PBEsol gives Ba4Ge2SeS7 (P1) (remark: doubtful) an average electron effective mass of 0.50 m0.

PET-OMat-S (machine-learned potential) predicts that L12 TaRh3 (remark: without LO-TO splitting) has a highest Γ-point phonon frequency of 219 cm^-1.

r2SCAN+D3(BJ) predicts that Hf2TiSe3Te3 (P3m1) (uniaxial [11-20] strain of +1.5%) has a lattice constant a of 3.794 angstrom, a c-axis lattice parameter of 19.41 angstrom, a ρ of 6.971 g/cm³, a mean nearest-neighbor separation of 2.719 angstrom, a shortest Se–neighbor distance in the first coordination shell of 2.648 angstrom and a longest center-to-vertex distance in the Se coordination polyhedron of 2.687 angstrom.

r2SCAN+D3(BJ)-ATM gives the potassium lutetium oxide KLuO2 (P6_3/mmc) (lattice parameters set to KYO2 values) (remark: without LO-TO splitting) a highest Γ-point phonon frequency of 487 cm^-1.

In experiments on unstrained SnSe2 (CdI2 type (C6), P-3m1), the band gap is 1.0 eV (indirect). HSE06+D3 gives 1T-SnSe2 (P-3m1) (+1.12% shear strain between [11-20] and [0001]) (remark: doubtful: the k-points may have missed a band edge, or a crossing of bands) a theoretical band gap Eg of 1.49 eV.

optB88-vdW gives intermetallic MgZr2Al (I4/mmm) a DOS near EF (about ±0.2 eV) of 0.904 states/eV per atom and an average Fermi velocity of 3.849 10⁵ m/s.

rev-vdW-DF2 predicts that the rubidium rhodium telluride RbRhTe2 (R3m) has a cell volume per atom of 29.3 Å^3/atom.

r2SCAN gives MgZnHg4Se4Te2 (Cm) a theoretical band gap Eg of 0.27 eV.

BEEF-vdW predicts that Al2SeSH2 (P1) has a bulk modulus of 16 GPa.

r2SCAN predicts that Sr2SnO3F2 (P4/nmm) has a wavenumber of the lowest-lying optical phonon at the Brillouin zone centre (negative if imaginary) of 34.06 cm^-1, a mean clamped-ion dielectric constant of 3.064, a n∞ (orientational average) of 1.750 and a refractive index difference ne − no of -0.060.

MS2 predicts that the magnesium cadmium oxide Mg3CdO4 (P-43m) has a theoretical band gap Eg of 2.22 eV.

LDA gives rock-salt ZnO (Fm-3m) an energy relative to zinc blende of 113.3 meV/atom.

PET-OMAD-S (machine-learned potential) gives the magnesium zinc telluride Mg3ZnTe4 (P-43m) (biaxially strained by +4.5% in the (111) plane) a cell volume per atom of 33.7 Å^3/atom.

DSH gives double perovskite Ba2LuSbO6 a theoretical band gap Eg of 6.77 eV.

r2SCAN+SOC gives Ga3AsSb2 (P3m1) (at 2 GPa) a cell volume per atom of 26.0 Å^3/atom.

r2SCAN predicts that Ba2SeTe (R-3m) (lattice parameters set to Pb2SeTe values) has a wavenumber of the lowest-lying optical phonon at the Brillouin zone centre (negative if imaginary) of 107.7 cm^-1, a mean clamped-ion dielectric constant of 6.090 and a n∞ (orientational average) of 2.468.

optPBE-vdW gives the titanium platinum boride Ti3PtB4 (Pmmm) a DOS near EF (about ±0.2 eV) of 0.347 states/eV per atom.

PBEsol gives the magnesium cadmium telluride MgCd5Te6 (R3) (remark: without LO-TO splitting) a highest Γ-point phonon frequency of 241 cm^-1.

r2SCAN+D3(BJ) gives SeTe2 (P1) (+1% biaxial strain in (001), no Poisson relaxation) a wavenumber of the lowest-lying optical phonon at the Brillouin zone centre (negative if imaginary) of 46.29 cm^-1.

WC gives the cadmium hafnium nitride CdHfN2 (R-3m) a theoretical lowest direct band-gap energy E_dir of 2.031 eV.

PBEsol gives intermetallic MgVRu2 (P4/mmm) a ΔHf of -0.19 eV atom⁻¹.

SevenNet-l3i5 (machine-learned potential) predicts that the calcium aluminum gallium oxide Ca2AlGaO5 (Cm) has a ΔHf of -2.69 eV atom⁻¹.

r2SCAN predicts that the barium tin nitride BaSnN2 (I-42d) has an average electron effective mass of 0.32 m0.

Experimentally, HfPt3 (P63/mmc) has a volume of 15.83 Å³/atom (diffraction). PET-OMat-S (machine-learned potential) predicts that L12 HfPt3 (Pm-3m) has a cell volume per atom of 16.4 Å^3/atom.

PBE0+SOC predicts that the strontium silver sulfide SrAg2S2 (P-3m1) has a theoretical band gap Eg of 2.58 eV.

PBEsol gives MgRuGe2O6 (C2/m) a wavenumber of the lowest-lying optical phonon at the Brillouin zone centre (negative if imaginary) of -149.6 cm^-1.

As measured, TlBr (cubic, Pm-3m) has a band gap of 2.68 eV (298 K). DD-r2SCANH gives rock-salt TlBr (Fm-3m) a theoretical band gap Eg of 3.59 eV.

PET-OMat-S (machine-learned potential) gives Hf2Nb2Ga (I4/mmm) an isotropic shear modulus μ (Hill approximation) of 46.05 GPa, a VRH Young's modulus of 123.1 GPa, an elastic stiffness c11 of 170.1 GPa, an elastic stiffness c12 of 104.1 GPa, an elastic stiffness c13 of 102.3 GPa and an elastic stiffness c33 of 171.1 GPa.

HSE06 gives AgGa3As2Se2 (P-4m2) a theoretical band gap Eg of 1.03 eV.

Experimentally, AuCu (phase not stated) has a formation enthalpy of -4.46 kcal/mol (298.15 K). LDA predicts that intermetallic AuCu (R-3m) (remark: doubtful: it includes the strain energy of another functional's geometry) has a ΔHf of 0.04 eV atom⁻¹.

r2SCAN predicts that Ga3AlNSb2As (Pm) has a ΔHf of -0.21 eV atom⁻¹.

PBEsol0 predicts that the rubidium gold chloride Rb4AuCl3 (Pm-3m) has a theoretical lowest direct band-gap energy E_dir of 5.024 eV.